formula & symmetry & system & lab value & theory & remark & result \\
\hline
Nb6Mo5Rh & Immm & (001) surface, 13.5 Å film & - & DFT (PBEsol) & - & computed energy band gap 0.0 eV \\
orthorhombic RbUAuTe$_{3}$ & Cmcm & (110) surface plane, 4.2 Å film & - & DFT (PBEsol) & - & surface energy γ 0.5 J/m2 \\
trigonal CoAg$_{4}$Cu$_{3}$ & P3m1 & - & - & MACE-MPA-0 (machine-learned potential) & - & incompressibility 106 GPa \\
orthorhombic ordered Sn$_{0.5}$Si$_{0.5}$O$_{2}$ & Cmmm & neutral H interstitial defect ($\mathrm{H_{i}}$), 24-atom cell & - & r2SCAN meta-GGA & - & largest atomic shift in the host crystal 0.389 Å \\
triclinic Bi$_{3}$SbO$_{7}$ & P$\bar{1}$ & Cd-for-Bi substitution ($\mathrm{Cd_{Bi}}$) (6-fold site), 1 in 12 & undoped Bi3SbO7 (P-1): band gap = 2.71 eV (powder, UV-vis diffuse reflectance) & HSE12s & - & computed largest energy gap near the Fermi level 2.571 eV; computed energy gap between occupied and unoccupied states 1.054 eV; total magnetic moment per cell 1 Bohr magnetons; maximum atom-resolved spin moment 0.203 Bohr magnetons \\
hexagonal MgNi & P6$_{3}$/mmc & (10$\bar{1}$0) surface plane, 4.3 Å film & - & DFT-LDA & doubtful: it includes the strain energy of another functional's geometry & surface energy γ 1.9 J/m2 \\
Zr2NiZn3 & P63/mmc & (10-10) surface, 4.4 Å film & - & r2SCAN meta-GGA & - & surface energy γ 1.7 J/m2 \\
orthorhombic La$_{3}$Ru & Pnma & Zr-for-La substitution ($\mathrm{Zr_{La}}$) (site 1 of 2), 4.17% Zr & - & optPBE-vdW & - & electronic density of states near the Fermi level (within about 0.4 eV) 1.212 states/eV per atom \\
tetragonal Sr$_{2}$IrCoSi$_{2}$ & P$\bar{4}$m2 & Fe-for-Ir substitution ($\mathrm{Fe_{Ir}}$), 1 in 4 & - & DFT-LDA & doubtful: it includes the strain energy of another functional's geometry & ΔE$_{sub}$ 1.0 eV \\
orthorhombic Ag$_{2}$SnSTe$_{2}$ & Cmc2$_{1}$ & - & - & PET-OMat-S (machine-learned potential) & without LO-TO splitting & highest phonon wavenumber at q = 0 (without LO–TO splitting) 263 cm-1 \\
monoclinic PdNb$_{2}$S$_{4}$Se$_{2}$ & C2/m & - & - & r²SCAN+D3(BJ) & - & unit cell dimension a 12.12 Å; lattice constant b 3.304 Å; c 9.955 Å \\
monoclinic Bi$_{2}$In$_{3}$SbTe$_{9}$ & Cm & freestanding sheet, 2 layers & - & HISS+SOC & doubtful & electron affinity (EA) 5.0 eV \\